Computed values

Crystal; Symmetry; Functional; Remark; Formation enthalpy [eV per atom]; lab value
TaTi₃Si₄; Pmmm, No. 47; LDA; -; -0.53; -
InS; I4/mcm, No. 140; PET-OMat-S (machine-learned potential); -; -0.45; InS (Pnnm): formation enthalpy -140 kJ/mol (298 K, thermochemical tables)
Mg₃ZrSn₂O₉; P-3m1, No. 164; GGA-PBE; -; -1.89; -
NbWC2; Pmm2; GGA-PBEsol; -; -0.20; -
GaAl₅PAs₅; Cm, No. 8; MACE-MPA-0 (machine-learned potential); -; -0.48; -
Hf₂SiGeO₈; Pmmm, No. 47; rSCAN; doubtful: it includes the strain energy of another functional's geometry; -2.95; -
Pd₂CuSn; P-6m2, No. 187; RPBE; -; -0.17; -
Na₂Mn₂AsP; P4mm, No. 99; r²SCAN; "not the ground state; doubtful: it includes the strain energy of another functional's geometry"; -0.42; -